PET-OMat-S (machine-learned potential) predicts that MgLaAu2Zn2 in P-3m1 has a volume per atom of 20.9 Å3/atom.
r2SCAN0 predicts that Sr₂ZnO₃ in Immm has a volume per atom of 14.7 Å3/atom.
Measurements on NbIr3 (Pm-3m) find a volume of 14.72 Å³/atom (diffraction). WC predicts that NbIr3 in Pm-3m has a volume per atom of 14.7 Å3/atom.
r2SCAN0 predicts that LiAlTe2 in I-42d has a volume per atom of 29.8 Å3/atom.
Measurements on MnO (Fm-3m) find a volume of 10.98 Å³/atom (diffraction). r2SCAN predicts that manganese(II) oxide in Cmc2₁ has a volume per atom of 12.8 Å3/atom.
SevenNet-0 (machine-learned potential) predicts that ZrTaRu₂ in P4/mmm has a volume per atom of 16.9 Å3/atom.
vdW-DF3-opt2 predicts that Ga4TeSeS2 in R3m has a volume per atom of 24.5 Å3/atom.
r2SCAN predicts that K3ScNb2O8 in P-3m1 has a volume per atom of 16.3 Å3/atom.
PBEsol gives Sr₂LaRuO₆ in P-1 (remark: not the ground state) a volume per atom of 14.5 Å3/atom.
Experiment gives unstrained Ag (Fm-3m) a volume of 17.05 Å³/atom (293 K, diffraction). r2SCAN gives Ag in Fm-3m (+1.6% uniaxial strain along [111]) a volume per atom of 17.4 Å3/atom.
r2SCAN gives TiSn₂ in I4/mcm a volume per atom of 23.0 Å3/atom.
PBEsol gives Mg₂SSe in P-4m2 (uniaxial strain ∥ [001]: -1.2%) a volume per atom of 24.2 Å3/atom.
PBEsol gives Ba₂NaAuO₄ in P4/mmm a volume per atom of 16.4 Å3/atom.
HISS predicts that In₅GaS₈ in I-4 (P = 2 GPa) has a volume per atom of 22.1 Å3/atom.
AM05 predicts that KAuCl₂ in P6₃/mmc has a volume per atom of 39.9 Å3/atom.
In the lab, unstrained MgAu2F8 (P21/c) shows a volume of 14.02 Å³/atom (diffraction). HSE06+D3(BJ) gives MgAu₂F₈ in C2/m ((001) plane strained biaxially by -3%) a volume per atom of 13.3 Å3/atom.